Calculated properties

Rb₂PdF₃Cl (Amm2, No. 38)
functional: DFT (PBEsol)
static dielectric constant: 5.4

VRhGe (F-43m)
functional: PET-OMat-S (machine-learned potential)
longitudinal speed of sound in a polycrystal: 5.707 km/s
transverse speed of sound in a polycrystal: 2.866 km/s
elastic Debye temperature: 378.2 K

WPtNi (I4mm, No. 107)
functional: optB86b-vdW
resistivity times mean free path, ρλ (in the basal plane): 6.479 10⁻¹⁶ Ω m²
resistivity times mean free path, ρλ (along c): 9.930 10⁻¹⁶ Ω m²

cubic BaF₂, relaxed from C2/m
functional: PET-MAD-S 1.6 (machine-learned potential)
formation energy: -4.23 eV/atom
experiment: formation enthalpy -1207.1 kJ/mol, or -4.1703 eV/atom (298 K)

LaYCuZn (F4̄3m, No. 216)
functional: PET-OMat-S (machine-learned potential)
volume: 23.8 Å³/atom

SnGe₄SSe₄ (R3m, No. 160), uniaxial strain ∥ [0001]: -2%
functional: HSE06 hybrid DFT
volume: 23.5 Å³/atom

PbGe₂ (I4₁/amd, No. 141)
functional: r2SCAN+SOC
density of states within about 0.2 eV of the Fermi level: 0.127 states/eV per atom

RbLi₂VO₄ (I4̄2m, No. 121)
functional: MS2
mean electron effective mass: 3.99 m_e

Ge4RuP4 (P1)
functional: HSE06 hybrid DFT
remark: without LO-TO splitting
highest zone-center phonon frequency: 431 cm-1

MgGa₂SiP₄ (I4̄2m, No. 121)
functional: PET-OMat-S+D3(BJ) (machine-learned potential)
formation energy: -0.40 eV/atom

LuTiN₂ (R3̄m, No. 166), lattice fixed to that of YTiN₂
functional: HSE06 hybrid DFT
remark: without LO-TO splitting
highest zone-center phonon frequency: 589 cm-1

D022 TaAl₃
functional: EAM (force field)
volume: 16.8 Å³/atom
experiment: volume 15.75 Å³/atom (293 K, diffraction)

Rh (I4/mmm, No. 139)
functional: PET-OMat-S (machine-learned potential)
volume: 14.4 Å³/atom
experiment: Rh (Fm-3m): volume 13.75 Å³/atom (diffraction)

GaAl2N3 (I-4m2), -4.5% uniaxial strain along [001]
functional: PET-OMat-S+D3(BJ) (machine-learned potential)
volume: 10.6 Å³/atom

TaRu2Co (P4/mmm)
functional: r2SCAN meta-GGA
resistivity from phonons at 300 K (in the basal plane): 13.49 μΩ cm
resistivity from phonons at 300 K (along c): 13.91 μΩ cm
electron-phonon coupling constant λ: 0.540
electrons' mean free path at 300 K: 5.535 nm

YPt2B2C (I4/mmm)
functional: MS2
volume: 12.7 Å³/atom